DFT results

Ir2CaBaGe6 (Amm2), at p = 6 GPa
functional: r2SCAN+SOC
volume per atom: 19.3 A^3/atom

CrB4 (Immm), -0.8% axial strain in the [100] direction
functional: PBEsol
volume per atom: 7.2 A^3/atom
experimental value: unstrained CrB4 (Immm): volume = 7.48 Å³/atom (293 K, diffraction)

Ni2PtPd (P4/mmm)
functional: EAM (force field)
volume per atom: 12.8 A^3/atom

Y3AsS2 (P-3m1)
functional: rev-vdW-DF2
volume per atom: 22.0 A^3/atom

Al3CoTa2 (R-3m), at p = 2.5 GPa
functional: PBEsol
volume per atom: 14.2 A^3/atom

PtLi2O3 (C2/m)
functional: r²SCAN
volume per atom: 9.3 A^3/atom

W2SiP (P4mm)
functional: HSEsol
volume per atom: 13.6 A^3/atom

LiBaN (I4mm)
functional: PBEsol
volume per atom: 18.7 A^3/atom

TiAlTa2C4 (P2/m)
functional: HSE06
volume per atom: 10.4 A^3/atom

Al3LiY3Ge2 (P-62m)
functional: r2SCAN+SOC
volume per atom: 20.0 A^3/atom

Ga2SiTe (I-42d), -1% axial strain in the [001] direction
functional: r²SCAN
volume per atom: 25.7 A^3/atom

Al2Ga3BP6 (P3m1)
functional: LDA
volume per atom: 18.7 A^3/atom

CoPd5GeSi2 (Amm2)
functional: r²SCAN
volume per atom: 14.0 A^3/atom

Ga6InP7 (R3m), (0001)-plane biaxial strain: +1%
functional: MACE-MPA-0 (machine-learned potential)
volume per atom: 22.0 A^3/atom

CaMg3 (Pm-3m)
functional: WC
volume per atom: 26.5 A^3/atom

ordered Ga2Se2.5S0.5 (Cm)
functional: LDA
volume per atom: 25.4 A^3/atom

GaInSc3N5 (Imm2)
functional: PBEsol
volume per atom: 11.1 A^3/atom

AuNb (P4/nmm)
functional: MACE-MPA-0 (machine-learned potential)
volume per atom: 17.9 A^3/atom

Al4HgZn3Sr2 (Amm2)
functional: r²SCAN
volume per atom: 21.1 A^3/atom

Al3RhIr2 (Cmmm), (001)-plane biaxial strain: -2%
functional: PBEsol
volume per atom: 13.1 A^3/atom

CsAgS (P63/mmc)
functional: PBEsol
volume per atom: 28.2 A^3/atom

Cu2B2STe2Se (C2)
functional: PBEsol
volume per atom: 17.9 A^3/atom

NbGaBa2O6 (Fm-3m)
functional: mBEEF
volume per atom: 13.2 A^3/atom

OsY (P63/mmc)
functional: PBEsol
volume per atom: 22.9 A^3/atom

AuCu2 (Immm)
functional: rSCAN
volume per atom: 13.6 A^3/atom

CaBiPO6 (P312)
functional: MACE-MPA-0 (machine-learned potential)
volume per atom: 12.8 A^3/atom

SnInAgTa (Pmmm)
functional: r²SCAN
volume per atom: 19.7 A^3/atom

Zn2SrP2 (P-3m1)
functional: LDA
volume per atom: 19.3 A^3/atom

LaNb2Ru3 (P4/mmm), +0.8% biaxial strain in the (100) plane
functional: r2SCAN+SOC
volume per atom: 18.2 A^3/atom

ordered Cd0.75Zn0.25S (P-43m)
functional: PET-OMat-S (machine-learned potential)
volume per atom: 24.5 A^3/atom

Au2S2IBr (P1)
functional: rVV10
volume per atom: 27.3 A^3/atom

AlNi2Er2 (Immm)
functional: HSE06
volume per atom: 18.3 A^3/atom